Task: estimate the HSEsol result for CsIO3 (R3m).
Answer: a-axis lattice constant 6.532 Å and c 7.961 Å
When it is measured, a = 6.605, c = 8.087 Å (296 K, diffraction).

Task: estimate the BEEF-vdW result for Mn2O4Zn (I4_1/amd).
Answer: mean atomic volume 11.3 A^3/atom
In experiments on it, the volume is 10.80 Å³/atom (diffraction).

Q: What does r²SCAN0 give for Br3Cr (R-3)?
A: The calculated bandgap energy is 4.08 eV.
In experiments on it, the optical gap is 1.48 eV (1.6 K, photoluminescence).

Q: What does r2SCAN give for C15 Al2Ce?
A: The formation energy from the elements is -0.51 eV per atom.
In experiments on Al2Ce (Fd-3m), the formation enthalpy is -150 kJ/mol (give or take 0.021, at 300 K, by direct isoperibol calorimetry).

Q: What does revPBE give for CeSn3 (Pm-3m)?
A: The C33 is 82.3 GPa, the C44 is 39.4 GPa and the C66 is 39.4 GPa.

Q: What does HSE06 give for AlB2-type B2Mg?
A: The mean atomic volume is 9.5 A^3/atom.
Measurements on it find a volume of 9.68 Å³/atom (diffraction).

Task: estimate the revTPSS result for spherocobaltite (CCoO3) (remark: in its own antiferromagnetic order).
Answer: net spin moment 0.00 μB per atom

Q: What does HSE06 give for trirutile CoO6Sb2 (remark: in its own antiferromagnetic order)?
A: The net spin moment is 0.00 μB per atom.